Simulation summary

Formula	Symmetry	Case	Functional	Remark	Result	experiment
HfZn2	P-3m1	-	DFT (PBEsol)	-	density of states within about 0.2 eV of the Fermi level 0.364 states/eV per atom; Drude plasma energy (mean over directions) 3.369 eV; Drude plasma energy (in the basal plane) 3.563 eV; Drude plasma energy (along c) 2.942 eV; resistivity times mean free path, ρλ (mean over directions) 21.94 10⁻¹⁶ Ω m²; resistivity times mean free path, ρλ (in the basal plane) 20.10 10⁻¹⁶ Ω m²	-
trigonal C4MoSiV2	P3m1, #156	under biaxial strain of -1.5% in the (0001) plane, other dimensions fixed	hybrid DFT (HSE06)	-	density of states within about 0.2 eV of the Fermi level 0.302 states/eV per atom; energy relative to the unstrained cell 8.116 meV/atom; mean in-plane stress, positive in tension -7.876 GPa	-
B19 TiAu	Pmma	-	r²SCAN+SOC	doubtful: the average over energy may be far from the value at the Fermi level itself, and can even change the other way	density of states within about 0.2 eV of the Fermi level 0.733 states/eV per atom	-
trigonal Na2SSnTe2	P3m1, #156	cell parameters taken from Ag2SnSTe2	MVS	-	density of states within about 0.2 eV of the Fermi level 0.451 states/eV per atom	-
monoclinic Nb2Ta	C2/m, #12	+0.5% uniaxial deformation along [100]	DFT-LDA	-	density of states within about 0.2 eV of the Fermi level 1.381 states/eV per atom; mean Fermi velocity 4.841 10⁵ m/s; energy relative to the unstrained cell 0.075 meV/atom; uniaxial stress, positive in tension 0.482 GPa	-
cubic AlFe3	Fm-3m, #225	biaxially strained by +1% in the (001) plane	r²SCAN+SOC	-	density of states within about 0.2 eV of the Fermi level 0.687 states/eV per atom; largest spin moment on one atom 2.584 μB; largest orbital moment on one atom, in size 0.053 μB	unstrained AlFe3 (Fm-3m): ordered moment = 1.46 μB (for Fe, Fe II site, average)
Heusler Co2FeSi	-	-3.6% strain along [001], no Poisson relaxation	r²SCAN+SOC	-	density of states within about 0.2 eV of the Fermi level 0.285 states/eV per atom; largest spin moment on one atom 3.059 μB; largest orbital moment on one atom, in size 0.039 μB	unstrained Co2FeSi (L2_1 full Heusler, Fm-3m): ordered moment = 2.6 μB (for Fe, 300 K, XMCD at L2)
trigonal C4SiTiW2	P3m1, #156	-	r²SCAN+rVV10	-	density of states within about 0.2 eV of the Fermi level 0.464 states/eV per atom	-
rhombohedral GaIn3NSb3	R3m, #160	-	DFT (PBEsol)	-	density of states within about 0.2 eV of the Fermi level 0.197 states/eV per atom; shear modulus (Hill average) 17.25 GPa; Young's modulus (Hill average) 46.45 GPa; elastic constant C11 68.39 GPa; elastic constant C12 40.87 GPa; elastic constant C13 34.56 GPa	-
tetragonal CoSi2	I4/mcm, #140	at a pressure of 3 GPa	DFT-LDA	-	density of states within about 0.2 eV of the Fermi level 0.336 states/eV per atom	-
hexagonal NV3	P6322, #182	-	HSEsol	-	density of states within about 0.2 eV of the Fermi level 0.655 states/eV per atom	-
trigonal Al3AsGaN3	P3m1, #156	-	rVV10	-	density of states within about 0.2 eV of the Fermi level 0.166 states/eV per atom	-
orthorhombic SiV5	Cmmm, #65	-	HISS	-	density of states within about 0.2 eV of the Fermi level 0.482 states/eV per atom	-
tetragonal CrMoPt8	P4/m, #83	-	DFT (PBEsol)	-	density of states within about 0.2 eV of the Fermi level 1.083 states/eV per atom; spin polarisation near the Fermi level 4.29 %; shear modulus (Hill average) 117.0 GPa; Young's modulus (Hill average) 307.3 GPa; elastic constant C11 415.3 GPa; elastic constant C12 191.7 GPa	-
trigonal BaSi2	P-3m1, #164	biaxially strained by -1.5% in the (0001) plane	r²SCAN+D3(BJ)	-	density of states within about 0.2 eV of the Fermi level 0.288 states/eV per atom; mean Fermi velocity 5.941 10⁵ m/s; energy relative to the unstrained cell 5.115 meV/atom; mean in-plane stress, positive in tension -2.253 GPa	-
tetragonal MgRhZr2	P4mm, #99	+0.5% uniaxial deformation along [110]	optB88-vdW	-	density of states within about 0.2 eV of the Fermi level 0.515 states/eV per atom; mean Fermi velocity 3.965 10⁵ m/s; energy relative to the unstrained cell 0.173 meV/atom; uniaxial stress, positive in tension 0.578 GPa	-